Calculated properties

Compound, Symmetry, Theory, Result, experimental value
ThLi2I6, "P321, trigonal", HSE06, calculated least direct gap 3.85 eV; calculated band gap with spin-orbit coupling 3.54 eV, -
CdMg2S3, "Fdd2, orthorhombic", HSE06, calculated least direct gap 3.57 eV; density 3.02 g/cm³; energy above competing phases 15 meV/atom, -
Na2K4Rb6Cs2Si4Te3F24, "R-3m, rhombohedral", HSE06, calculated least direct gap 2.95 eV; calculated band gap with spin-orbit coupling 2.72 eV, -
Mg2Ca3Se5, "I-4, tetragonal", r2SCAN+rVV10, calculated least direct gap 2.77 eV, -
PbSb2O6-type SrSb2O6, P-31m, HSE06, calculated least direct gap 5.11 eV, -
Mn4Si7, "P-4c2, tetragonal", HSE06, calculated least direct gap 1.32 eV, "Mn4Si7 (P-4c2): smallest direct gap 0.9 eV (film, optical absorption)"
InMg2SbO6, "R3, rhombohedral", r2SCAN, calculated least direct gap 3.19 eV, -
CaNa3Cs4SbTe3, "P21/m, monoclinic", HSE06, calculated least direct gap 2.22 eV; calculated band gap with spin-orbit coupling 2.00 eV, -